DFT results

rhombohedral InBNP in R3m / SevenNet-l3i5+D3(BJ) (machine-learned potential) / elastic constant C44: 18.41 GPa
GaAl3As3P in R3m / PET-MAD-S 1.6+D3(BJ) (machine-learned potential) / elastic constant C44: 36.73 GPa / isotropic Poisson ratio (VRH): 0.258 / HV (empirical estimate): 6.315 GPa / polycrystalline longitudinal sound velocity: 5.775 km s⁻¹ / polycrystalline transverse sound velocity: 3.298 km s⁻¹ / θD from elastic constants: 389.8 K
fcc elemental ruthenium / GGA-PBE / elastic constant C44: 249.3 GPa / isotropic Poisson ratio (VRH): 0.247 / polycrystalline longitudinal sound velocity: 6.827 km s⁻¹ / polycrystalline transverse sound velocity: 3.955 km s⁻¹ / θD from elastic constants: 544.1 K; vs experiment: Ru (P63/mmc): longitudinal speed of sound 6.75 km/s (single crystal), transverse speed of sound 3668 m/s (polycrystal, 293 K); Ru (hcp, P63/mmc): Poisson's ratio 0.25 (298 K, annealed); Ru (hexagonal, P63/mmc): Debye temperature 600 K (approximate)
tetragonal BaPbHf2O6 in P4/mmm / SevenNet-l3i5 (machine-learned potential) / elastic constant C44: 73.07 GPa / isotropic Poisson ratio (VRH): 0.269 / polycrystalline longitudinal sound velocity: 5.522 km s⁻¹ / polycrystalline transverse sound velocity: 3.103 km s⁻¹ / θD from elastic constants: 420.5 K